Calculated properties

Within r2SCAN, cubic ZnS (+0.5% biaxial strain in the (111) plane) is found to have a volume of 19.7 Å³ per atom. Measurements on unstrained ZnS (F-43m) find a volume of 19.09 Å³/atom (diffraction).

SnSe (F-43m) was studied in MACE-MPA-0 (machine-learned potential) (remark: doubtful: it includes the strain energy of another functional's geometry), where its formation energy equals -0.21 eV per atom. Experimentally, SnSe (SOL-B) has a formation enthalpy of -22.6 kcal/mol (298 K).

Within PBEsol, tetragonal BaTiO3 (P4mm) (+1% uniaxial strain along [001]) is found to have a lattice constant a of 3.959 Å, a lattice constant c of 4.111 Å, a density of 6.010 g/cm³, a mean distance to the nearest neighbour of 2.085 Å, a shortest distance from Ba to its first shell of neighbours of 2.790 Å and a longest distance from Ba to its first shell of neighbours of 2.918 Å. In the lab, unstrained BaTiO3 (P4mm) shows a density of 6 g/cm³ (300 K). In the lab, unstrained BaTiO3 (tetragonal perovskite, P4mm) shows a = 3.995, c = 4.033 Å (powder, XRD Rietveld refinement).

Within rSCAN, wurtzite MgTe (-0.75% biaxial strain in the (0001) plane) is found to have a hole mass (harmonic mean over directions) of 0.503 m_e.

Within mBJ, Zr2GeSiO8 (C2/m) is found to have a mean electron effective mass of 0.59 electron masses.

Within r2SCAN, ordered Zr0.75Ti0.25Si (Pm) (-2% uniaxial strain along [010]) is found to have a lattice constant a of 5.264 Å, a lattice constant b of 3.679 Å, a lattice constant c of 6.959 Å, a density of 5.347 g/cm³, a mean distance to the nearest neighbour of 2.554 Å and a shortest distance from Si to its first shell of neighbours of 2.414 Å.

defect pyrochlore AgTaO3 (+2.4% biaxial strain in the (110) plane) was studied in r2SCAN, where its mean electron effective mass equals 0.44 electron masses.

MoCoSi (P-62m) (-1.5% uniaxial strain along [11-20]) was studied in WC, where its density of states within about 0.2 eV of the Fermi level equals 1.142 states/eV per atom.

Within r2SCAN+D3(BJ), AlBN2 (Pmm2) (at 4 GPa) (remark: doubtful) is found to have a hole mass (harmonic mean over directions) of 1.097 m_e.

Within rVV10, ordered MoSe0.5Te1.5 (P3m1) (+2% uniaxial strain along [0001]) is found to have a lattice constant a of 3.531 Å, a lattice constant c of 14.22 Å, a density of 7.066 g/cm³, a mean distance to the nearest neighbour of 2.706 Å, a shortest distance from Se to its first shell of neighbours of 2.602 Å and a longest distance from Se to its first shell of neighbours of 2.602 Å.

In2AlAs3 (I-4m2) (-3.6% biaxial strain in the (110) plane) was studied in PBE, where its energy relative to the unstrained cell equals 19.18 meV/atom and its mean in-plane stress, positive in tension equals -3.231 GPa.

PbMnPAs (P3m1) was studied in MACE-MPA-0 (machine-learned potential) (remark: without LO-TO splitting), where its highest zone-center phonon frequency equals 304 cm⁻¹.

IrPtNi2Si4 (Pm) (+2.4% biaxial strain in the (100) plane) was studied in MACE-MPA-0 (machine-learned potential), where its energy relative to the unstrained cell equals 12.59 meV/atom and its mean in-plane stress, positive in tension equals 6.003 GPa.

HfZrSnSe6 (P3m1) (on the lattice of HfZrSnS6) was studied in PBE+D3(BJ), where its density of states within about 0.2 eV of the Fermi level equals 0.137 states/eV per atom.

Within PBEsol, Mo4HgPb (C2/m) (at 3 GPa) is found to have a volume of 17.0 Å³ per atom.

Within HSEsol, La3YO6 (P3m1) (+1% biaxial strain in the (0001) plane) is found to have a theoretical band gap of 5.31 eV.

Within r2SCAN, PdP2 (C2/c) is found to have a volume of 16.8 Å³ per atom.

Ge3HfF10 (Pmmm) was studied in HSE06@PBE, where its theoretical band gap equals 4.28 eV.

Within SevenNet-l3i5 (machine-learned potential), chalcopyrite MgSiN2 (I-42d) is found to have a bulk modulus of 176 GPa. Experiment gives MgSiN2 (Pna21) a bulk modulus of 184 GPa (powder).

WNbTe4 (P21/m) was studied in PBE+D3(BJ), where its density of states within about 0.4 eV of the Fermi level equals 0.403 states/eV per atom.

Within GFN1-xTB (tight binding), ordered Mo0.75W0.25Se2 (Pmm2) (-1.5% biaxial strain in the (010) plane) is found to have a hole mass (harmonic mean over directions) of 1.128 m_e, an energy relative to the unstrained cell of 4.737 meV/atom and a mean in-plane stress, positive in tension of -2.604 GPa.

AgCuNiSn (R3m) (at 20 GPa) was studied in PBEsol, where its density of states within about 0.2 eV of the Fermi level equals 0.368 states/eV per atom.

zinc-blende GaAs (F-43m) (-0.8% biaxial strain in the (001) plane) was studied in Tersoff (force field), where its lowest optical phonon at the zone centre (negative if imaginary) equals 352.9 cm⁻¹.

Within LAK, Pb2ZrSnO6 (I4mm) is found to have a mean electron effective mass of 0.34 electron masses.